With PBE+D3(BJ), we obtain for NbWS₂Te₂ in P3m1, No. 156 a lattice constant a of 3.386 Å, a lattice constant c of 12.87 Å, a density of 7.748 g/cm³, a mean distance to the nearest neighbour of 2.543 Å, a shortest distance from W to its first shell of neighbours of 2.437 Å and a longest distance from W to its first shell of neighbours of 2.724 Å.

With rVV10, we obtain for cubic perovskite lead metastannate in Pm3̄m, No. 221 (at 5 GPa) a Poisson's ratio (Hill average) of 0.281, a longitudinal speed of sound in a polycrystal of 5.679 km/s, a transverse speed of sound in a polycrystal of 3.133 km/s and an elastic Debye temperature of 434.2 K.

As measured, unstrained SiC (F-43m) has a volume of 10.35 Å³/atom (diffraction). With SevenNet-l3i5 (machine-learned potential), we obtain for 3C-SiC in F-43m (+1.5% uniaxial strain along [110]) a volume of 11 Å³ per atom.

When SnSO4 (Pnma) is measured, the formation enthalpy is -887 kJ/mol, or -1.53 eV/atom. Calculations on tin(II) sulfate in Pnma, No. 62 with MACE-MPA-0 (machine-learned potential) yield a formation energy of -1.5 eV per atom.

With PBEsol, we obtain for Ba₃PbHf₂O₉ in P4/mmm, No. 123 a hole mass (harmonic mean over directions) of 0.642 m_e, a shear modulus (Hill average) of 91.31 GPa, a Young's modulus (Hill average) of 228.2 GPa, an elastic constant C11 of 302.7 GPa and an elastic constant C12 of 77.41 GPa.

Calculations on K2NiF4-type Sr₂ZrO₄ (-1.6% uniaxial strain along [001]) with PBEsol yield a volume of 15 Å³ per atom.

With LAK, we obtain for ordered MnGa₀.₅Al₀.₅Sn in P4mm, No. 99 (no spin) a density of states within about 0.4 eV of the Fermi level of 0.709 states/eV per atom.

Calculations on TaCuAl₂ in I4/mmm, No. 139 with PET-OMat-S (machine-learned potential) yield a shear modulus (Hill average) of 29.15 GPa, a Young's modulus (Hill average) of 81.19 GPa, an elastic constant C11 of 142.4 GPa, an elastic constant C12 of 133.5 GPa, an elastic constant C13 of 113.2 GPa and an elastic constant C33 of 137.0 GPa.

Calculations on NbSiC2 in P63mc with PBE yield a formation energy of 0.1 eV per atom.

With PBEsol, we obtain for ruthenium diarsenide in Pnnm, No. 58 (on the lattice of RuP2) a computed smallest direct gap of 0.963 eV.

With r²SCAN, we obtain for a free-standing 2D crystal of Bi₃SbTe₆ a lattice constant a of 4.374 Å, a lattice constant b of 7.588 Å, a mean distance to the nearest neighbour of 3.062 Å, a height between the outermost atoms of 7.522 Å, a shortest distance from Bi to its first shell of neighbours of 3.035 Å and a longest distance from Bi to its first shell of neighbours of 3.301 Å.

With PBE, we obtain for In4Te3S in Cmmm (+1.6% biaxial strain in the (001) plane) (remark: doubtful: the gap is so narrow that the bands may be inverted) a hole mass (harmonic mean over directions) of 0.376 m_e.

With vdW-DF-cx, we obtain for cubic diamond (carbon) (-1% uniaxial strain along [001]) an energy relative to the unstrained cell of 1.791 meV/atom and a uniaxial stress, positive in tension of -10.09 GPa.

With AM05, we obtain for IrPt₂Ni₅Si₈ in Pm, No. 6 a computed band gap of 0.0 eV.

Calculations on ordered Hf₀.₇₅Zr₀.₂₅O₂ in P4̄m2, No. 115 (+0.8% biaxial strain in the (100) plane) with PBE0@PBE yield a computed band gap of 7.1 eV.

With PBE, we obtain for Na4Cl3Br in I4/mmm a volume of 24 Å³ per atom.